DFT results

[PBEsol] LiNbO3-type magnesium metastannate: volume = 11.2 Å³ per atom
[Stillinger-Weber (force field)] CdHgSSe (space group P3m1), (0001) plane strained biaxially by -2%: volume = 25.7 Å³ per atom
[PBE] iron diantimonide (FeSb2) (space group Pnnm): volume = 20.1 Å³ per atom; vs experimental value: volume 20.32 Å³/atom (diffraction)
[LDA] CdMnSeTe (space group R3m), +2% uniaxial strain along [0001] (remark: not the ground state): volume = 28.5 Å³ per atom
[PBE+D3(BJ)] Mo8Se3Te (space group P3m1): volume = 16.8 Å³ per atom
[PET-OMat-S+D3(BJ) (machine-learned potential)] In3GaSe3S (space group P3m1), (0001) plane strained biaxially by -3%: volume = 26.3 Å³ per atom
[PBE] CaPd5 (space group P6/mmm), (0001) plane strained biaxially by +1.6%: volume = 19.0 Å³ per atom; vs experimental value: unstrained CaPd5 (P6/mmm): volume 16.15 Å³/atom (diffraction)
[RPBE] cubic perovskite lead metastannate (space group Pm-3m): volume = 14.8 Å³ per atom; vs experimental value: PbSnO3 (Fd-3m): volume 15.39 Å³/atom (diffraction)
[MACE-MPA-0 (machine-learned potential)] Ir2CoNi5Si8 (space group Pm), -2% strain applied along the [010] axis: volume = 12.6 Å³ per atom
[rigid-ion Morse (force field)] Fe2O3 (space group R-3c): volume = 9.5 Å³ per atom; vs experimental value: volume 10.06 Å³/atom (diffraction)
[PBEsol] TaNbCr4 (space group F-43m): volume = 13.4 Å³ per atom
[PBEsol] HfZrC2 (space group R-3m): volume = 12.5 Å³ per atom
[r2SCAN] TiZrC2 (space group P4/mmm): volume = 11.7 Å³ per atom
[SevenNet-l3i5 (machine-learned potential)] CrWN2 (space group P-3m1), -2% strain applied along the [0001] axis: volume = 9.1 Å³ per atom
[SevenNet-l3i5+D3(BJ) (machine-learned potential)] Mg2Zn2S3Se (space group P3m1), (0001) plane strained biaxially by -0.8%: volume = 21.5 Å³ per atom
[MACE-MPA-0 (machine-learned potential)] InGa2N2Sb (space group Imm2): volume = 17.4 Å³ per atom
[MACE-MPA-0 (machine-learned potential)] HfNb3O8 (space group Immm), at 3 GPa: volume = 12.2 Å³ per atom
[CHGNet 0.3.0 (machine-learned potential)] MgSn5O6 (space group Cm), +1.6% strain applied along the [010] axis: volume = 20.0 Å³ per atom
[LDA] Zn3PBi (space group Pmmm), at 16 GPa: volume = 17.0 Å³ per atom
[PET-OMat-S (machine-learned potential)] Ti3Mo3Al2C4 (space group P3m1), (10-10) plane strained biaxially by +2%: volume = 12.9 Å³ per atom
[SCAN] perovskite caesium calcium fluoride: volume = 18.3 Å³ per atom
[PBEsol] Y2GeSiO7 (space group C2/m), C2/m configuration, 100% heteroatomic pairs: volume = 13.5 Å³ per atom
[PBE] FeCoB2 (space group Pmc21): volume = 7.9 Å³ per atom
[GFN1-xTB (tight binding)] TaWMo2S8 (space group Pmm2), +1.2% strain applied along the [100] axis: volume = 17.3 Å³ per atom